CdBe3SSe3 [R3m] was studied in PET-OMAD-S+D3(BJ) (machine-learned potential), where its volume equals 18 Å³/atom.
Sc2InAlN4 [P2/m] was studied in DFT (LDA), where its volume equals 11 Å³/atom.
Within DFT (PBEsol), rocksalt AlAs is found to have a volume of 18 Å³/atom. Experiment gives AlAs (F-43m) a volume of 22.67 Å³/atom (diffraction).
Within DFT (PBE), MgInAlO4 [R3m] (at 4 GPa) is found to have a volume of 11 Å³/atom.